Simulation summary

hybrid DFT (HSE06) run on AlIn3SbAs3 (Pmm2, #25), using the In3AlSbP3 cell parameters (remark: without LO-TO splitting) finished: highest zone-center phonon = 370 cm-1
DFT (LDA) run on nickel monosilicide (Pmmn, #59), applied [010]–[100] shear of +3% (remark: without LO-TO splitting) finished: highest zone-center phonon = 433 cm-1 [experiment: NiSi (Pnma): highest zone-centre phonon = 398 cm⁻¹ (film, Raman scattering at room temperature)]
DFT-PBEsol run on MoGeO2 (R-3m, #166) (remark: without LO-TO splitting) finished: highest zone-center phonon = 599 cm-1
LC-ωPBE run on Ga4PAs2Sb (I-4, #82), -3% strain along the [110] axis, no transverse cell relaxation (remark: without LO-TO splitting) finished: highest zone-center phonon = 399 cm-1